DFT results

Experimentally, Ta2O5 (phase not stated) has a band gap of 4.0 eV (n-type). At the SCAN level, F_O (site 2 of 3) in tantalum pentoxide (C2/m, no. 12) (on 1 of 20 sublattice sites) shows a computed widest band gap in the vicinity of the Fermi level of 3.698 eV and a computed gap between the highest occupied and lowest unoccupied levels of 0.000 eV.
Experimentally, undoped ZrO2 (tetragonal, P42/nmc) has a band gap of 5.8 eV. According to DFT-PBE, Li_i^{×} in zirconia (P42/nmc, no. 137) (supercell size: 48 atoms) has a computed widest band gap in the vicinity of the Fermi level of 4.027 eV and a computed gap between the highest occupied and lowest unoccupied levels of 0.000 eV.
In the lab, GaAs0.75P0.25 (alloy, F-43m) shows a band gap of 1.72 eV (film, photoluminescence). At the DFT-PBEsol level, Sb_P in ordered GaAs0.75P0.25 (P-43m, no. 215) (on 1 of 4 sublattice sites) shows a computed widest band gap in the vicinity of the Fermi level of 0.590 eV and a computed gap between the highest occupied and lowest unoccupied levels of 0.590 eV.
Experimentally, undoped FeNbO4 (alloy, Pbcn) has a band gap of 2.08 eV (photoelectrochemical spectral response). According to DFT-HSE06, Mn_Fe in iron(III) niobate (F222, no. 22) (on 1 of 8 sublattice sites) has a computed widest band gap in the vicinity of the Fermi level of 2.577 eV, a computed gap between the highest occupied and lowest unoccupied levels of 2.577 eV, a total magnetization of the cell of 1 μ_B and a maximum site-projected spin moment of 4.012 μ_B.
According to DFT-PBEsol, Al1 Ga5 P6 (Pm, no. 6) has a computed widest band gap in the vicinity of the Fermi level of 1.478 eV and a computed gap between the highest occupied and lowest unoccupied levels of 1.478 eV.
According to mBJ, Ge_Si^{×} in ordered Ge1.5Si1.5N4 (P-6, no. 174) (supercell size: 28 atoms) has a computed widest band gap in the vicinity of the Fermi level of 4.454 eV and a computed gap between the highest occupied and lowest unoccupied levels of 4.454 eV.
According to PBE+D3(BJ), Vac_O^{×} (site 1 of 2) in ordered MgGe0.5Si0.5O3 (R3, no. 146) (supercell size: 40 atoms) has a computed widest band gap in the vicinity of the Fermi level of 3.407 eV and a computed gap between the highest occupied and lowest unoccupied levels of 3.407 eV.
According to DFT-PBEsol, Vac_O^{×} (next to 1 Ge) in ordered HfGe0.5Si0.5O4 (I-4, no. 82) (supercell size: 24 atoms) has a computed widest band gap in the vicinity of the Fermi level of 3.121 eV and a computed gap between the highest occupied and lowest unoccupied levels of 3.121 eV.
Measurements on Si3N4 (amorphous) find a band gap of 5.0 eV (approximate value). According to LAK, β-silicon nitride (P63/m, no. 176) has a computed widest band gap in the vicinity of the Fermi level of 5.336 eV and a computed gap between the highest occupied and lowest unoccupied levels of 5.336 eV.
As measured, undoped LiBO2 (P21/c) has an optical gap of 7.56 eV (vacuum-UV transmission cutoff). According to HSE06@PBE, a neutral O vacancy (4-fold site) in LiBO2 (P21/c) (32-atom cell) has a computed widest band gap in the vicinity of the Fermi level of 4.282 eV and a computed gap between the highest occupied and lowest unoccupied levels of 4.282 eV.
According to DFT-PBEsol, C_N (site 5 of 8) in ordered Si2.5Ge0.5N4 (Pm, no. 6) (on 1 of 16 sublattice sites) has a computed widest band gap in the vicinity of the Fermi level of 2.920 eV and a computed gap between the highest occupied and lowest unoccupied levels of 0.317 eV.
As measured, unstrained BP (zincblende, F-43m) has a band gap of 2.1 eV (300 K). At the GFN1-xTB (tight binding) level, boron phosphide (Imm2, no. 44) ((110) biaxial strain, ε∥ = -1.2%) shows a computed widest band gap in the vicinity of the Fermi level of 1.785 eV and a computed gap between the highest occupied and lowest unoccupied levels of 1.785 eV.
At the LAK level, Ga_C in calcium cyanamide (R-3m, no. 166) (on 1 of 8 sublattice sites) shows a computed widest band gap in the vicinity of the Fermi level of 3.277 eV and a computed gap between the highest occupied and lowest unoccupied levels of 0.000 eV.
According to PBE+D3(BJ), Br_Se in ordered AlSe0.5S0.5 (P-6m2, no. 187) (on 1 of 8 sublattice sites) (remark: doubtful: the moment doesn't fit the electron count, so bands are partly filled on this k-mesh) has a computed widest band gap in the vicinity of the Fermi level of 0.753 eV and a computed gap between the highest occupied and lowest unoccupied levels of 0.000 eV.
In experiments on Hf0.5Ti0.5O2 (orthorhombic, Pbcn), the optical gap is 3.42 eV (film, as deposited, indirect allowed transition, XPS Hf:Ti 0.48:0.52, optical absorption). At the DFT-HSE06 level, ordered Hf0.5Ti0.5O2 (P21, no. 4) shows a computed widest band gap in the vicinity of the Fermi level of 4.371 eV and a computed gap between the highest occupied and lowest unoccupied levels of 4.371 eV.
At the optB86b-vdW level, H_i^{×} in ordered MoS0.5Se1.5 (P3m1, no. 156) (supercell size: 24 atoms) shows a computed widest band gap in the vicinity of the Fermi level of 0.412 eV and a computed gap between the highest occupied and lowest unoccupied levels of 0.000 eV.
At the DFT-PBE level, P_Si (site 4 of 4) in C8 Si5 Zr3 (P-4, no. 81) (on 1 of 10 sublattice sites) shows a computed widest band gap in the vicinity of the Fermi level of 0.214 eV and a computed gap between the highest occupied and lowest unoccupied levels of 0.000 eV.
At the DFT-PBE level, Pb_Al (3-fold site) in Al2 N1 P1 (P3m1, no. 156) (on 1 of 18 sublattice sites) shows a computed widest band gap in the vicinity of the Fermi level of 0.594 eV and a computed gap between the highest occupied and lowest unoccupied levels of 0.000 eV.
At the DFT-HSE06 level, Pb substituting for In in Sc3In2N5 (C2/m) (1 in 6) shows a computed widest band gap in the vicinity of the Fermi level of 0.993 eV, a computed gap between the highest occupied and lowest unoccupied levels of 0.277 eV, a total magnetization of the cell of 1 μ_B and a maximum site-projected spin moment of 0.157 μ_B.
Experimentally, unstrained TiO2 (rutile, P42/mnm) has a band gap of 3.0 eV (direct). At the DFT-HSE06 level, rutile titanium dioxide ((001) biaxial strain, ε∥ = -1%) shows a computed widest band gap in the vicinity of the Fermi level of 3.414 eV and a computed gap between the highest occupied and lowest unoccupied levels of 3.414 eV.
According to DFT-PBE, sodium yttrium fluoride (R-3m, no. 166) has a computed widest band gap in the vicinity of the Fermi level of 6.750 eV and a computed gap between the highest occupied and lowest unoccupied levels of 6.750 eV.
According to DFT-HSE06, As_In^{×} in Al2 As1 In1 P2 (Imm2, no. 44) (supercell size: 30 atoms) has a computed widest band gap in the vicinity of the Fermi level of 0.880 eV and a computed gap between the highest occupied and lowest unoccupied levels of 0.880 eV.
At the DFT-PBEsol level, ordered AlP0.25As0.5Sb0.25 (Pmm2, no. 25) shows a computed widest band gap in the vicinity of the Fermi level of 0.591 eV and a computed gap between the highest occupied and lowest unoccupied levels of 0.591 eV.
According to DFT-HSE06, Ga_Al^{×} (site 3 of 3) in Al5 As7 Ga2 (P1, no. 1) (supercell size: 28 atoms) has a computed widest band gap in the vicinity of the Fermi level of 2.165 eV and a computed gap between the highest occupied and lowest unoccupied levels of 2.165 eV.